Computed values

Within hybrid DFT (HSE06), monoclinic Ba$_3$Zn$_2$P$_4$ [No. 12] (temperature: 300) is found to have a phonon thermal conductivity in the direction of highest conductivity at 300 K from HSE06 Boltzmann transport calculations of 2.45 W/(m K), an isotropic average of κ$_l$ at 300 K in the absence of isotopic disorder (HSE06 Boltzmann transport calculation) of 1.98 W/(m K), a fraction of the scattering of heat-carrying phonons arising from four-phonon (4ph) processes in an HSE06 Boltzmann transport calculation at 300 K of 8.0 %, a phonon mean free path at 50% cumulative lattice thermal conductivity at 300 K (BTE, HSE06) of 26.7 nm, a κ$_L$ along a at 300 K (HSE06, BTE) of 1.76 W/(m K) and a lattice thermal conductivity along the b axis at 300 K from the Boltzmann transport equation with HSE06 of 2.45 W/(m K).

Within DFT (r2SCAN), SrCoGe3 [I4mm] is found to have a net magnetization of 0.00 μ_B/atom.

orthorhombic InSbTe [No. 62] was studied in G0W0 with spin-orbit coupling, where its calculated electronic band gap equals 1.06 eV.

Within RPBE, YNiGe3 [Cmmm] (compare: mixture) is found to have a GGA-RPBE energy gap of 0.00 eV. Experimentally, it has a band gap of 0 eV (a metal, no gap).